DFT results

| Formula | Space group | System | Method | Remark | Result | observed |
|---|---|---|---|---|---|---|
| orthorhombic TaTiGe2Si2 | F222 | - | PBEsol | - | crystallographic density D_x 8.030 g/cc; average nearest-neighbour interatomic distance 2.570 Å; cell parameter a 4.877 Å; b 8.414 Å; c-axis length 8.673 Å; mean distance between the tantalum site and the 10 closest atoms 2.730 Å | - |
| orthorhombic Li2PdO2 | Immm | -2.25% uniaxial strain along [010], other dimensions held | PBE | - | elastic strain energy 2.488 meV atom⁻¹; tension-positive uniaxial stress -3.370 GPa | - |
| anatase-type zirconium dioxide | - | - | PBEsol | - | Voigt–Reuss–Hill shear modulus 38.66 GPa; Hill-averaged Young's modulus 108.4 GPa; single-crystal elastic constant C11 332.7 GPa; single-crystal elastic constant C12 108.3 GPa; single-crystal elastic constant C13 143.3 GPa | ZrO2 (phase not stated): shear modulus = 95 GPa (ceramic, 298 K, dense, CaO-stabilised), Young's modulus = 200 GPa (structural ceramic) |
| NaNCO | R3m | +2% biaxial strain in the (11-20) plane | r2SCAN | - | volume 14.1 Å³ per atom | unstrained NaNCO (R3m): volume = 13.93 Å³/atom (diffraction) |
| cadmium telluride | - | -3% uniaxial strain along [001] | PBE0@PBE | - | computed E_g (direct) 2.086 eV | unstrained CdTe (F-43m): band gap = 1.5 eV (bulk) |
| tetragonal ordered Nb0.5Ta0.5W | P4/mmm | - | PET-OMat-S (machine-learned potential) | - | volume 17.1 Å³ per atom | - |
| GaAl2PAs2 | Cm | - | PET-OMAD-S (machine-learned potential) | - | B_0 71 GPa | - |
| chalcopyrite Ga0.5Al0.5N | - | - | PET-OMAD-S (machine-learned potential) | - | B_0 188 GPa | - |
| gamma-lithium metaborate | - | +0.75% biaxial strain in the (001) plane | PET-OMAD-S (machine-learned potential) | - | volume 7.2 Å³ per atom | unstrained LiBO2 (P21/c): volume = 9.26 Å³/atom (diffraction) |
| wurtzite ZnSe | P63mc | - | Stillinger-Weber (force field) | - | volume 22.8 Å³ per atom | volume = 22.39 Å³/atom (diffraction) |
| TiSi2C3 | P3m1 | -0.75% biaxial strain in the (0001) plane | PET-OMat-S (machine-learned potential) | - | volume 11.3 Å³ per atom | - |
| half-Heusler HfNiSi | - | - | vdW-DF-cx | - | volume 15.9 Å³ per atom | - |
| antifluorite magnesium silicide | - | - | PBEsol | doubtful: the gap is so narrow that the bands may be crossed or inverted | computed band-gap energy 0.11 eV | band gap = 0.77 eV (cubic) |
| CuAu-ordered Ga0.5Al0.5As | P-4m2 | +1.2% biaxial strain in the (110) plane | PBEsol | - | lowest q = 0 optical phonon frequency ν_opt (minus sign if imaginary) 82.21 cm⁻¹; average lattice thermal conductivity at 300 K 34.34 W/m-K; κ_L perpendicular to c at 300 K 35.80 W/m-K; κ_ph ∥ c at 300 K 31.41 W/m-K; average κ_L at 300 K (isotopically pure) 34.78 W/m-K | unstrained Ga0.5Al0.5As (alloy, F-43m): thermal conductivity = 11 W/(m K) (alloy) |
| alpha-hafnium | - | - | PBEsol | - | crystallographic density D_x 13.77 g/cc; average nearest-neighbour interatomic distance 3.089 Å; cell parameter a 3.157 Å; c-axis length 4.987 Å; mean distance between the hafnium site and the 12 closest atoms 3.123 Å | density = 13.3 g/cm³ (hcp, 298 K), a = 3.188, c = 5.044 Å (hcp (A3), 293 K) |
| B1 tantalum carbide | - | - | PBE | - | single-crystal elastic constant C44 178.7 GPa; Voigt-Reuss-Hill Poisson ratio ν_VRH 0.226; aggregate compressional wave velocity V_P 6.582 km s⁻¹; transverse acoustic velocity v_T in polycrystalline form 3.916 km s⁻¹; θ_D^el 576.4 K | C44 = 190 GPa (B1, single crystal, neutron data), Poisson's ratio = 0.24 (experiment of Brown et al. 1966), Debye temperature = 489 K (calorimetric, computed per mole of metal atoms only, low-temperature specific heat) |